- triclinic Cu3MoO6 (space group P1), compare: mixture: PBEsol volume V from the PBE functional revised for solids (PBEsol) 10.86 Å³ per atom, PBEsol formation energy -1.050 eV per atom, highest PBEsol on-site magnetic moment 0.35 Bohr magnetons
- orthorhombic Li2MoO2 (space group Immm): r2SCAN+U net magnetic moment μ 0.0 Bohr magnetons per atom
- tetragonal NiP (space group I4/mmm), no spin: r2SCAN+rVV10 volume per atom 15 Å³ per atom; vs lab value: NiP (Pbca): volume = 12.72 Å³/atom (diffraction)
- monoclinic Cr3O5 (space group C2/c): r2SCAN+U energy difference ΔE = E(AFM) − E(FM) with both states in the same structure 14.5 meV per magnetic atom, change in ferromagnetic stabilization energy per 1% increase in volume 0.55 meV per magnetic atom, relative volume excess of the ferromagnetic state over the antiparallel spin state 0.16 %, ratio of local moment magnitudes in the ferromagnetic state to those in the antiferromagnetic state 1.02
- Os4GeSi3 (space group R3): r2SCAN+rVV10 shear modulus 86 GPa, elastic modulus (E) 228 GPa
- KLi2Bi (space group Fm-3m): r2SCAN volume per atom 25 Å³ per atom
- trigonal Ca3InSnI5 (space group P3m1): optB86b-vdW net magnetic moment μ 0.0 Bohr magnetons per atom
- vulcanite (CuTe): PBEsol net magnetic moment μ 0.0 Bohr magnetons per atom
- LuCoGaH2 (space group P-6m2): r2SCAN+rVV10 formation energy -0.4 eV per atom
- NaCl-type ZnS: HSE06 formation energy -0.7 eV per atom; vs lab value: ZnS (phase not stated): formation enthalpy = -206 kJ/mol, or -1.07 eV/atom (298 K)
- orthorhombic TiVF7 (space group Imma): r2SCAN+U theoretical band-gap energy 1.8 eV
- rhombohedral Ca2SbF4 (space group R-3m): r2SCAN formation energy -3.6 eV per atom
- tetragonal KU2O6 (space group P4/nmm): r2SCAN+U crystal density 6.69 g/cm³
- monoclinic LiFe2N2 (space group Cc): r2SCAN maximum on-site magnetic moment 3.02 Bohr magnetons, magnetisation μ_0M 0.00 T, ferromagnetic stabilization energy relative to the lowest competing magnetic order -498 meV per magnetic atom
- cubic Cs2PaTaTe6 (space group Fm-3m): r2SCAN+rVV10 volume per atom 37 Å³ per atom
- orthorhombic FeSbOF5 (space group Imma): r2SCAN+U net magnetic moment μ 0.0 Bohr magnetons per atom
- monoclinic Tl2Sn2S5 (space group C2/c): r2SCAN+rVV10 bulk modulus 35 GPa
- rhombohedral MgMnTc2O6 (space group R3): r2SCAN+U (remark: the magnetic order is undecided) maximum on-site magnetic moment 4.07 Bohr magnetons, magnetisation μ_0M 0.00 T, ferromagnetic stabilization energy relative to the lowest competing magnetic order -132 meV per magnetic atom
- trigonal BeB2H2 (space group P-3m1): PBE formation energy 0.4 eV per atom
- CaCoF4 (space group I41/a): r2SCAN+U net magnetic moment μ 0.0 Bohr magnetons per atom
- orthorhombic Li5CuAs2 (space group Pmma): HSE06 theoretical band-gap energy 0.3 eV
- NaTe (space group Im-3m): PBE crystal density 2.19 g/cm³, E_hull (compound itself excluded from the hull) 213 meV atom⁻¹, E_coh 2.26 eV per atom
- FeGaO3 (space group Pc): r2SCAN net magnetic moment μ 0.0 Bohr magnetons per atom; vs lab value: FeGaO3 (orthorhombic Pc2_1n, Pna21): saturation moment per atom = 0.09 μB (ceramic, 5 K, vibrating sample magnetometry)
- AuSc2F8 (space group C2/m): r2SCAN+rVV10 maximum on-site magnetic moment 0.59 Bohr magnetons, magnetisation μ_0M 0.00 T, ferromagnetic stabilization energy relative to the lowest competing magnetic order -3.7 meV per magnetic atom
- Bi2HgO2S2 (space group C2/m): r2SCAN+D4 formation energy -0.9 eV per atom
- hexagonal LaAuSn (space group P6_3mc): r2SCAN crystal density 9.19 g/cm³, E_hull (compound itself excluded from the hull) 16 meV atom⁻¹, E_coh 4.48 eV per atom, electronic DOS g(E_F) 0.08 per eV per atom
- KLiS (space group P4/nmm): HSEsol formation energy -1.4 eV per atom
- cubic TmTl3 (space group Pm-3m): PBE (remark: 4f moments left out) net magnetic moment μ 0.0 Bohr magnetons per atom
- tetragonal CsAlF4 (space group I4_1/a): DD-r2SCANH with spin-orbit coupling theoretical band-gap energy 13.2 eV
- tetragonal NaTlTe2 (space group I-42d): r2SCAN formation energy -0.5 eV per atom
- monoclinic BaSi5PN9 (space group Cm), gap: G0W0, wavelength: 589, thickness: 500: r2SCAN with independent particles and G0W0's gap, at long wavelengths static refractive index in the independent-particle approximation 1.95, zero-frequency birefringence at the independent-particle level 0.036
- LiCaCu2P2 (space group P-3m1): r2SCAN formation energy -0.7 eV per atom